Crystal, Symmetry, System, experimental value, Theory, Remark, Result
cubic VRuSi, "F4̄3m, No. 216", "(110) facet, film thickness 4.0 Å", -, GGA-PBEsol, -, mean nearest-neighbour distance 2.321 Å; extent of the slab's atomic coordinates along the surface normal 2.155 Å; min. internuclear distance 2.280 Å
orthorhombic PdSn, -, -, volume 18.74 Å³/atom (diffraction), rev-vdW-DF2, -, atomic volume 20 Å3/atom
strontium difluoride, -, "thin (111)-oriented layer, around 10 Å in thickness", -, GGA-PBEsol, -, a-axis length 4.071 Å; mean nearest-neighbour distance 2.483 Å
monoclinic Mo₃Se₅Te, "Cm, No. 8", "two-dimensional structure, 2 ML", -, rev-vdW-DF2, doubtful, conduction band minimum below the vacuum level 3.9 eV
Mg2SnZn3S3Se3, P31m, -, -, PBE+D3(BJ), doubtful: the cell and its end members may not have kept one structure, mixing energy relative to MgZnSSe and SnZnSSe in the P3m1 structure 47.92 meV per atom
indium monobismuthide, -, "thin (110)-oriented layer, about 10 Å thick, with arsenic in place of the outermost bismuth", -, HSE, -, theoretical band gap 0.4 eV
monoclinic Nb₆AsP₅, "C2, No. 5", -, -, r²SCAN, -, a-axis length 4.746 Å; b-axis length 11.55 Å; c 7.493 Å
NbVCO, R3m, "P substituting for C, 14.3% P", -, r²SCAN, -, a-axis length 3.128 Å; c 15.30 Å; average distance from the dopant site to its 6 nearest neighbors 2.396 Å; per-atom volume change ΔV/V0 3.815 %
triclinic In₅GaAs₂P₄, "P1, No. 1", -, -, GGA-PBEsol, -, direction-averaged hole mass mh (harmonic mean) 0.079 m₀; Voigt–Reuss–Hill shear modulus 32.65 GPa; E_Hill 83.92 GPa; maximum zone-centre vibrational frequency of the computational cell 336.4 cm^-1; mixing energy relative to Ga₃AsP₂ and In₃AsP₂ in the Cc structure 8.419 meV per atom; Poisson's ratio (Voigt–Reuss–Hill average) 0.285
cubic osmium(VI) oxide, "Pm3̄m, No. 221", "N substitutional on O, sublattice concentration 1/24", -, DFT-LDA, -, density of states N(E) averaged over approximately EF ± 0.4 eV 0.360 states/eV per atom
tetragonal HgCd₂SeTe₂, "I4̄m2, No. 119", -, -, HSEsol, -, theoretical band gap 0.5 eV
ordered GaTe₀.₅Se₀.₅, -, two-dimensional structure, -, HSE, doubtful, IP 5.9 eV
NbMo, Cmmm, -, -, PET-OMAD-S (machine-learned potential), -, E_f -0.1 eV per atom
Si5C, I-4m2, "B substituting for C, 1 in 5", -, GGA-PBEsol, -, ΔE_sub -0.7 eV
orthorhombic bismuth selenide chloride, "Pnma, No. 62", -, -, GGA-PBE, -, a-axis length 12.88 Å; b-axis length 4.158 Å; c 7.803 Å; density 5.139 g/cc; mean nearest-neighbour distance 2.861 Å; min. internuclear distance 2.817 Å
ZnGeCl₆, -, two-dimensional structure, -, GGA-PBE, -, theoretical widest gap in the density of states around EF 2.525 eV; theoretical gap between the highest occupied and lowest unoccupied levels 2.525 eV